Crystal	Space group	Case	experiment	Method	Remark	Result
Sr2TiO3F2	P4/nmm	-	-	SevenNet-l3i5 (machine-learned potential)	-	bulk modulus K 90 GPa
hexagonal NbAuAl	#194	-	-	HSE	-	lowest optical-branch frequency at the BZ center (negative for an imaginary mode) 65.25 cm⁻¹
gupeiite (Fe₃Si)	-	uniaxial strain ∥ [110]: -3.6%	unstrained Fe3Si (D0_3, Fm-3m): saturation moment per atom = 1.27 μB (6.5 K, bulk, prepared at 800 C)	HSE	-	net magnetization 2.04 μB/atom
orthorhombic Al₄N₂PAs	#25	-	-	r2SCAN+rVV10	-	theoretical bandgap 0.00 eV
Cu3Au-type TiPt₃	-	pressurized to 4 GPa	-	r2SCAN+rVV10	-	electronic density of states near the Fermi level (within about 0.2 eV) 0.353 states/eV per atom; average band velocity magnitude at EF 2.895 10⁵ m/s
hexagonal Cd₂MnSe₃	#186	at the lattice parameters of Cd₂MnS₃	-	HISS	-	theoretical bandgap 2.14 eV
Ru2InSn	P4/mmm	-	-	PET-OMAD-S (machine-learned potential)	without LO-TO splitting	top zone-centre optical mode 227 cm⁻¹
trigonal Ga₃N₂As	#156	(101̄0) plane strained biaxially by -1%	-	HSE	-	electronic density of states near the Fermi level (within about 0.4 eV) 0.053 states/eV per atom; energy relative to the unstrained structure 2.505 meV per atom; average in-plane stress (σxx + σyy)/2 (tensile > 0) -2.740 GPa
trigonal KLaSnF₆	#143	-	-	HSE	-	me* 1.26 m_0
monoclinic C₂HgN₂S₂	#12	pressurized to 1 GPa	C2HgN2S2 (C2/m) at ambient pressure: volume = 20.12 Å³/atom (diffraction)	optPBE-vdW	-	V/N 19.5 A^3/atom
hexagonal SiC	#187	uniaxial strain ∥ [112̄0]: -0.5%	unstrained SiC (3-layer polytype, F-43m): highest zone-centre phonon = 795 cm⁻¹ (Raman)	rev-vdW-DF2	without LO-TO splitting	top zone-centre optical mode 1005 cm⁻¹
orthorhombic Pt₃GeSi₂	#21	at the lattice parameters of Pt₃PdSi₂	-	HSE12s	-	electronic density of states near the Fermi level (within about 0.2 eV) 0.294 states/eV per atom
tetragonal LiCuHgSiS₄	#82	-	-	HISS	-	me* 0.26 m_0
scheelite SrWO₄	-	-	refractive index = 1.8618 (at 589 nm, in the basal plane)	HSE06+BSE	-	lowest direct exciton binding energy 1.792 eV; lowest bright exciton energy 4.630 eV; real part of the complex refractive index at 589 nm with excitonic effects 1.969
tetragonal CsF₂	#139	+5.4% shear, axes [110] and [001]	-	AM05	-	electronic density of states near the Fermi level (within about 0.2 eV) 0.594 states/eV per atom; average band velocity magnitude at EF 3.928 10⁵ m/s
V2WTi2	R-3m	-	-	r²SCAN	-	density ρ 8.432 g/cm^3; mean nearest-neighbor separation 2.577 Å; unit-cell edge length a 4.445 Å; cell parameter along the c axis 13.17 Å; mean Ti-site bond distance (CN = 8) 2.712 Å
tetragonal CsNaS	#129	-	-	GW (G₀W₀@PBEsol)	-	theoretical bandgap 4.13 eV
MgHgS2	P3m1	-	-	GGA-PBEsol	-	V/N 24.0 A^3/atom
rhombohedral V₃Mo₃Ge₂	#155	-	-	HSE	-	electronic density of states near the Fermi level (within about 0.2 eV) 0.303 states/eV per atom
rhombohedral Ge₂As₂S₂Te₃	#160	-	-	r2SCAN+rVV10	-	density ρ 5.473 g/cm^3; mean nearest-neighbor separation 2.683 Å; unit-cell edge length a 3.919 Å; cell parameter along the c axis 50.77 Å; mean distance between the As site and its first-shell neighbors 2.768 Å
monoclinic SrTlGaP₂	#12	-	-	r2SCAN50+SOC	doubtful	theoretical bandgap 2.24 eV
kesterite BeCu₂SnSe₄	-	-	-	r2SCAN-L	-	hole effective mass (harmonic mean over directions) 0.314 m_0
monoclinic NaLiCa₂SbP	#6	-	-	GGA-PBEsol	-	bulk modulus K 35 GPa
RhCu	P4/mmm	-	-	r2SCAN+rVV10	-	V/N 12.8 A^3/atom